| Formula | Space group | Case | lab value | Method | Result |
|---|---|---|---|---|---|
| CaPdIn | P-62m | - | - | r2SCAN meta-GGA | cell volume per atom 22.5 Å³ per atom |
| CrCoP | Pnma | - | - | r2SCAN meta-GGA | magnitude of the spin polarisation P at the Fermi energy 0.0 % |
| Hg2MnF6 | P42/mnm | - | - | r²SCAN+U | E_f -2.03 eV per atom |
| NiW2O6 | P42/mnm | - | - | r2SCAN meta-GGA | ρ 9.03 g/cc; atomization energy per atom 6.20 eV per atom |
| AlTiMoO6 | Cmmm | - | - | HSE06 hybrid DFT | calculated energy gap 1.79 eV |
| K4BeP2 | R-3m | - | volume 32.36 Å³/atom (diffraction) | DFT (PBE) | cell volume per atom 32.7 Å³ per atom |
| Zr3Cr4Ge4 | I4/mmm | double counting: fixed, kelvin: 600 | - | PBEsol+DMFT at 600 K with a fixed double counting | smaller of the magnetic-ion shares of the valence and conduction band edge states in DMFT, taken as 0 when no gap exists or a wide band sets it 0.0 % |
| Gd3Ni2 | C2/m | - | net moment 4.2 μB/atom (at 5 K, by magnetisation, on a polycrystal) | r2SCAN meta-GGA | maximum local magnetic moment 7.25 Bohr magnetons; saturation magnetic polarisation J_s 2.33 T; magnitude of the spin polarisation P at the Fermi energy 15 %; energetic preference for ferromagnetism over the lowest-lying alternative ordering 11 meV per magnetic atom |
| Tl2SnTe5 | I4/mcm | - | Tl2SnTe5 (phase not stated): band gap 0.25 eV (Seebeck curve shape) | mBJ | mBJ-calculated energy gap E_g 0.12 eV |
| cubic perovskite CaFeO3 | Pm-3m | - | - | r2SCAN meta-GGA | cell volume per atom 10.5 Å³ per atom |
| SrHgF3 | P-3m1 | - | - | r2SCAN meta-GGA | E_f -3.05 eV per atom |
| cubic perovskite AgMgF3 | Pm-3m | - | - | DFT (PBE) | cell volume per atom 12.7 Å³ per atom |
| CuRhF6 | R-3 | - | - | r2SCAN meta-GGA | calculated minimum direct energy gap 0.29 eV |
| Li3Co2Fe2O8 | C2/m | - | - | r²SCAN+U | cell volume per atom 8.9 Å³ per atom |
| EuMgGa | Pnma | - | - | DFT (PBE) | E_f -0.38 eV per atom |
| CsV2F6 | Imma | - | - | r²SCAN+U | maximum local magnetic moment 2.02 Bohr magnetons; saturation magnetic polarisation J_s 0.40 T; magnitude of the spin polarisation P at the Fermi energy 100 %; energetic preference for ferromagnetism over the lowest-lying alternative ordering 12 meV per magnetic atom |